Computed values

revPBE run on L12 Pd3Ti finished: mean magnitude of the group velocity on the Fermi surface = 2.333 10⁵ m/s
PBE run on Co2NiMn (space group I4/mmm) finished: mean magnitude of the group velocity on the Fermi surface = 2.129 10⁵ m/s, maximum site-projected spin moment = 2.926 μB
PBEsol run on cubic Al3Ti (remark: doubtful) finished: mean magnitude of the group velocity on the Fermi surface = 5.115 10⁵ m/s
r2SCAN run on CdAl2 (space group I4/mmm, No. 139) finished: mean magnitude of the group velocity on the Fermi surface = 13.98 10⁵ m/s
rev-vdW-DF2 run on GaBNSb (space group Pmm2, No. 25), P = 3 GPa (remark: doubtful) finished: mean magnitude of the group velocity on the Fermi surface = 7.746 10⁵ m/s
PBE run on BiHg2Cl (space group R3m, No. 160) (remark: doubtful) finished: mean magnitude of the group velocity on the Fermi surface = 3.177 10⁵ m/s
PBEsol run on WN (space group P63mc, No. 186) (remark: doubtful) finished: mean magnitude of the group velocity on the Fermi surface = 4.010 10⁵ m/s
LDA run on GaAlNAs (space group P3m1), -2.4% biaxial strain in the (0001) plane, other dimensions held (remark: doubtful) finished: mean magnitude of the group velocity on the Fermi surface = 4.433 10⁵ m/s
PBEsol run on IrGa2 (space group P4/mmm, No. 123) (remark: doubtful) finished: mean magnitude of the group velocity on the Fermi surface = 6.947 10⁵ m/s
r2SCAN run on InSn (space group P63/mmc) (remark: doubtful) finished: mean magnitude of the group velocity on the Fermi surface = 11.31 10⁵ m/s
LDA run on CdI2-type VTe2, same cell size and shape as PtTe2 (remark: doubtful) finished: mean magnitude of the group velocity on the Fermi surface = 2.495 10⁵ m/s
WC run on Au2InSn (space group P4/mmm) finished: mean magnitude of the group velocity on the Fermi surface = 11.11 10⁵ m/s
PBE run on Ag2CuSn (space group P3m1), at 5 GPa (remark: doubtful) finished: mean magnitude of the group velocity on the Fermi surface = 9.829 10⁵ m/s
SCAN run on AuSbS2 (space group C2/m, No. 12) (remark: doubtful) finished: mean magnitude of the group velocity on the Fermi surface = 8.837 10⁵ m/s
PBE run on alpha′-FeCo, P = 7.5 GPa (remark: doubtful) finished: mean magnitude of the group velocity on the Fermi surface = 3.396 10⁵ m/s
PBEsol run on ZrHfN2 (space group P-6m2, No. 187), same cell size and shape as HfTiN2 (remark: doubtful) finished: mean magnitude of the group velocity on the Fermi surface = 5.284 10⁵ m/s
PW91 run on InCu3 (space group P-3m1, No. 164), P = 6 GPa finished: mean magnitude of the group velocity on the Fermi surface = 8.586 10⁵ m/s
PBE run on CeO (space group Fm-3m), -0.5% biaxial strain in the (111) plane finished: mean magnitude of the group velocity on the Fermi surface = 1.314 10⁵ m/s
optB88-vdW run on Nb2CN (space group P4/mmm, No. 123), strained +3% in shear between [001] and [110] finished: mean magnitude of the group velocity on the Fermi surface = 7.428 10⁵ m/s, strain energy E_s = 4.039 meV per atom, shear stress σ_s = 3.928 GPa
PBEsol run on InCu (space group P-6m2, No. 187) (remark: doubtful) finished: mean magnitude of the group velocity on the Fermi surface = 10.18 10⁵ m/s
PBE run on TlCoCr2 (space group Fm-3m, No. 225) finished: mean magnitude of the group velocity on the Fermi surface = 2.015 10⁵ m/s, spin polarization near the Fermi level = 53.65 %, maximum site-projected spin moment = 3.073 μB
r2SCAN run on Sn2Sr (space group P6/mmm, No. 191) (remark: doubtful) finished: mean magnitude of the group velocity on the Fermi surface = 7.151 10⁵ m/s
PBE+D2 run on NiPd (space group P-6m2) (remark: doubtful) finished: mean magnitude of the group velocity on the Fermi surface = 1.987 10⁵ m/s
r2SCAN run on AuPd (space group R-3m, No. 166), +2.4% strain along [1-100], no Poisson relaxation finished: mean magnitude of the group velocity on the Fermi surface = 5.149 10⁵ m/s
LDA run on CdHg2 (space group I4/mmm, No. 139) (remark: doubtful) finished: mean magnitude of the group velocity on the Fermi surface = 11.10 10⁵ m/s
r2SCAN run on Ti2SiGe (space group P-6m2) finished: mean magnitude of the group velocity on the Fermi surface = 4.128 10⁵ m/s
r2SCAN run on fcc Pb finished: mean magnitude of the group velocity on the Fermi surface = 14.52 10⁵ m/s, direction-averaged Drude plasma frequency = 9.458 eV, orientationally averaged ρλ figure of merit = 8.217 10⁻¹⁶ Ω m²; vs measured: plasma energy = 7.36 eV (Drude fit by eye to infrared optical constants)
PBEsol run on Cu2Ni (space group I4/mmm, No. 139) finished: mean magnitude of the group velocity on the Fermi surface = 4.686 10⁵ m/s, direction-averaged Drude plasma frequency = 6.317 eV, basal-plane Drude plasma energy ħω_p = 6.455 eV, c-axis Drude plasma frequency = 6.030 eV, orientationally averaged ρλ figure of merit = 6.759 10⁻¹⁶ Ω m², basal-plane ρλ = 6.135 10⁻¹⁶ Ω m²
TPSS run on Cd3Zn (space group Pm-3m) (remark: doubtful) finished: mean magnitude of the group velocity on the Fermi surface = 12.99 10⁵ m/s
PBE run on Sb (space group P63/mmc, No. 194) finished: mean magnitude of the group velocity on the Fermi surface = 10.26 10⁵ m/s
vdW-DF-cx run on bcc In (remark: doubtful) finished: mean magnitude of the group velocity on the Fermi surface = 14.23 10⁵ m/s
LDA run on HfN (space group P63/mmc, No. 194), P = 10 GPa (remark: doubtful) finished: mean magnitude of the group velocity on the Fermi surface = 5.160 10⁵ m/s